Benchmark for CH3CeO7S (P41)

### Volume
| source | value | notes |
|---|---|---|
| r2SCAN+U | 11.05 Å³/atom | calculated |
| lab | 11.09 Å³/atom | 296 K, diffraction |
| lab | 11.08 Å³/atom | 293 K, diffraction |